monoclinic LiFeGe2O6 (space group No. 15) by PBE+U -> mean atomic volume 11 Å^3/atom [observed: LiFeGe2O6 (P21/c): volume 11.13 Å³/atom (diffraction)]
Li2AgHF2 (space group P-3m1), -2.25% biaxial strain in the (0001) plane, other dimensions held by PBEsol -> total energy per atom referenced to zero strain 4.616 meV/atom, half-trace of the in-plane stress tensor (compression negative) -3.516 GPa
rutile niobium(IV) oxide (space group No. 136) by PBE -> electronic density of states near the Fermi level (within about 0.2 eV) 0.524 states/eV per atom
tetragonal ordered W0.5Mo0.5Se3 (space group No. 123) by r2SCAN (remark: doubtful) -> electronic density of states near the Fermi level (within about 0.2 eV) 0.655 states/eV per atom